{"compound": "B3 beryllium sulfide", "system": "under biaxial strain of -0.75% in the (111) plane", "method": "HSE", "m_e* [m_e]": 0.35}
{"compound": "V2Se3", "space_group": "R-3, no. 148", "method": "PBEsol+SOC", "largest orbital moment magnitude on any atom [μ_B]": 0.025}
{"compound": "Ta6GeSb", "space_group": "Pm-3, no. 200", "method": "OFR2", "cell volume per atom [Å³/atom]": 17.5}
{"compound": "FeIrPtGa", "space_group": "F-43m", "method": "optB88-vdW", "near-Fermi-level density of states (DOS, window half-width ≈ 0.2 eV) [states/eV per atom]": 1.036, "average band velocity magnitude at E_F [10⁵ m/s]": 2.111, "spin polarisation near the Fermi level [%]": -69.50, "maximum site-projected spin moment [μ_B]": 2.949}
{"compound": "ordered Ba0.5Sr0.5RhO3", "space_group": "P3m1, no. 156", "method": "r²SCAN", "lattice constant a [angstrom]": 5.671, "cell parameter along the c axis [angstrom]": 5.030, "ρ [g/cm3]": 6.244, "average nearest-neighbor distance ⟨d_NN⟩ [angstrom]": 2.138, "smallest first-neighbour distance of rhodium [angstrom]": 1.994, "longest Rh bond length in the first coordination shell [angstrom]": 2.022}
{"compound": "PdTe", "space_group": "F-43m", "method": "optB88-vdW", "cell volume per atom [Å³/atom]": 28.6, "experiment": "PdTe (P63/mmc): volume = 21.17 Å³/atom (diffraction)"}
{"compound": "Ir2PtPd", "space_group": "P4/mmm, no. 123", "method": "r²SCAN", "near-Fermi-level density of states (DOS, window half-width ≈ 0.2 eV) [states/eV per atom]": 1.174, "average band velocity magnitude at E_F [10⁵ m/s]": 3.959}
{"compound": "Sr4CdS5", "space_group": "I4/mmm, no. 139", "method": "r²SCAN", "m_e* [m_e]": 0.37}